DFT results

| formula | space group | case | functional | remark | computed electronic band gap [eV] | measured |
|---|---|---|---|---|---|---|
| AgBi2S3Br | #11 | (010) surface plane, slab thickness = 10.0 Å | DFT (PBEsol) | - | 1.1 | - |
| PtHgPb4 | #97 | - | DFT (PBE) | - | 0.0 | - |
| GaAlN2 | P3m1 | (11-20) surface, 4.7 Å film | HSE06@PBE | - | 2.8 | - |
| ilmenite NiTiO3 | R-3 | - | DFT (r2SCAN) | not the ground state | 2.0 | - |
| SbGa2AlP4 | #5 | - | HSEsol | - | 0.0 | - |
| ordered In0.5Ga0.5N | #156 | - | PBE+D3(BJ) | - | 0.4 | In0.5Ga0.5N (alloy, wurtzite, P63mc): band gap 1.75 eV (film, 295 K, optical absorption) |
| Ag2Bi2TeSCl4 | #38 | - | DFT (PBE) | - | 1.4 | - |
| GaAl2P3 | #156 | (11-20) surface plane, slab thickness = 7.8 Å | HSE06@PBE | - | 2.1 | - |
| Ge2Sb2Te5 | #2 | - | DFT (PBE) | - | 0.0 | Ge2Sb2Te5 (amorphous): optical gap 0.7 eV (approximate) |
| PtTe | P63/mmc | (10-10) surface, 11.0 Å film | DFT (r2SCAN) | - | 0.0 | bulk PtTe (orthorhombic): band gap 0 eV (a metal, no gap) |
| 3R-MoSSe | #160 | two-dimensional crystal, 4 ML | optB86b-vdW | - | 0.0 | MoSSe (P3m1): optical gap 1.68 eV (film, 1 layer, photoluminescence) |
| HfSnSe4 | #88 | (001) surface plane, slab thickness = 3.4 Å | DFT (PBEsol) | - | 0.0 | - |
| Ga3As2Sb | #119 | - | hybrid DFT (HSE06) | doubtful: the result may owe much to the strain of another method's geometry | 0.6 | - |
| CdZnSSe | #156 | - | PBEsol+D3(BJ) | - | 1.0 | Cd0.5Zn0.5S0.5Se0.5 (wurtzite, P63mc): band gap 2.43 eV (film, 300 K, optical transmission) |
| Ir3Pt | #59 | (001) surface plane, slab thickness = 10.9 Å | DFT (PBE) | - | 0.0 | - |
| Ge2Sc2Se5 | #164 | two-dimensional crystal, 2 ML | rev-vdW-DF2 | - | 0.9 | - |
| In4Al2P5Sb | Pm | - | revPBE | - | 0.4 | - |
| In3GaTeSe3 | #156 | - | HSE06+D3(BJ) | - | 0.7 | - |
| In5GaAl2N8 | #6 | - | HSE06@PBE | - | 1.5 | - |
| ordered NiGe0.5Si0.5 | - | (100)-oriented slab, thickness of about 9 Å, with substitution of the outermost Ge by Ti | PBE+rVV10L | - | 0.0 | - |
| D023 ZrAl3 | #139 | (100) surface plane, slab thickness = 10.0 Å | DFT (LDA) | - | 0.0 | bulk ZrAl3 (tetragonal, I4/mmm): band gap 0 eV (a metal, no gap) |
| BiSi2NbO8 | #119 | (100) surface plane, slab thickness = 10.2 Å | DFT (PBEsol) | - | 1.7 | - |
| Sc2GaN3 | #36 | - | DFT (r2SCAN) | - | 1.4 | - |
| PbHgTe2 | #160 | two-dimensional crystal, 2 ML | HSE06@PBE | - | 0.9 | - |
| rutile GeO2 | - | (001) surface plane, slab thickness = 5.8 Å | HSE06@PBE | - | 3.9 | bulk GeO2 (rutile, P42/mnm): band gap 4.6 eV (single crystal, spectroscopic ellipsometry) |
| HfTiNb2Ge8 | C222 | - | DFT (PBE) | - | 0.0 | - |
| SrCu2Ge2 | #139 | (100) surface plane, slab thickness = 6.3 Å | optB88-vdW | - | 0.0 | - |
| ScInGa2O6 | #146 | - | DFT (PBE) | - | 2.4 | - |
| wurtzite GeC | P63mc | - | GLLB-SC | - | 3.6 | - |
| Sn | Fm-3m | (111) surface, 5.6 Å film | DFT (r2SCAN) | - | 0.0 | bulk Sn (α, Fd-3m): band gap 0.0 eV (300 K) |
| HfTi2N2O | #107 | (110) surface plane, slab thickness = 6.5 Å | DFT (LDA) | - | 0.0 | - |
| B2 NiAl | #221 | (110) surface plane, slab thickness = 10.2 Å | DFT (PBE) | - | 0.0 | bulk NiAl (CsCl structure, Pm-3m): band gap 0 eV (metallic, no gap) |